Task: estimate the HSE result for the (11-20) facet of NiCu<sub>4</sub>Al<sub>2</sub> intermetallic (R3m) (5.3 Å slab).
Answer: theoretical energy band gap 0.0 eV

Q: What does HSE give for Pb<sub>2</sub>SeTe (P2/m)?
A: The theoretical energy band gap is 0.8 eV.
As measured, PbSe0.5Te0.5 (alloy, Fm-3m) has a band gap of 0.3 eV (300 K, optical gap).

Task: estimate the HISS+SOC result for Al<sub>2</sub>AsP (P-1).
Answer: theoretical energy band gap 0.0 eV

Task: estimate the r²SCAN result for the (11-20) surface of MgCdHg3S5 (R3m) (8.3 Å film).
Answer: theoretical energy band gap 1.6 eV

Task: estimate the vdW-DF2 result for the (100) facet of Ag<sub>8</sub>In intermetallic (I4/mmm) (17.3 Å slab).
Answer: theoretical energy band gap 0.0 eV

Q: What does HSE give for the (010) surface of SrMg5In2 (Immm) (13.0 Å film)?
A: The theoretical energy band gap is 0.0 eV.

Task: estimate the HISS result for Pb<sub>2</sub>SSnTe<sub>2</sub> (P3m1).
Answer: theoretical energy band gap 0.8 eV

Task: estimate the r2SCAN+SOC result for the (100) facet of AsBaSbZn<sub>2</sub> (P4/nmm) (7.3 Å slab).
Answer: theoretical energy band gap 0.0 eV

Q: What does BEEF-vdW give for PdCu<sub>4</sub>Ni<sub>2</sub> intermetallic (P-1)?
A: The theoretical energy band gap is 0.0 eV.

Q: What does WC give for a (100)-cut slab of F<sub>3</sub>HMgRb<sub>2</sub> (film thickness ca. 10 Å, Miller indices {100} in the underlying tetragonal lattice, K substitution at the outermost Rb positions) (remark: doubtful: the pseudopotential, basis or grid may have caused an error)?
A: The theoretical energy band gap is 4.5 eV.

Q: What does HSE give for S<sub>4</sub>SeSr<sub>5</sub> (C2/m)?
A: The theoretical energy band gap is 3.3 eV.

Q: What does HSE give for the (010) facet of La<sub>2</sub>NiAgZn intermetallic (P2<sub>1</sub>/m) (9.0 Å slab)?
A: The theoretical energy band gap is 0.0 eV.

Q: What does HSE give for a (110)-cut slab of zirconium selenide (Zr<sub>3</sub>Se) (t ≈ 8 Å, outermost Zr atoms replaced with Sn)?
A: The theoretical energy band gap is 0.0 eV.

Task: estimate the HSE12s result for Ta<sub>2</sub>NbCo<sub>2</sub>Cu intermetallic (I4/mmm).
Answer: theoretical energy band gap 0.0 eV

Task: estimate the r²SCAN result for the (110) surface of NiCu2Zn3 (P4/mmm) (7.5 Å film).
Answer: theoretical energy band gap 0.0 eV

Task: estimate the r²SCAN result for Sc6BiSb3Te2 (C2).
Answer: theoretical energy band gap 0.0 eV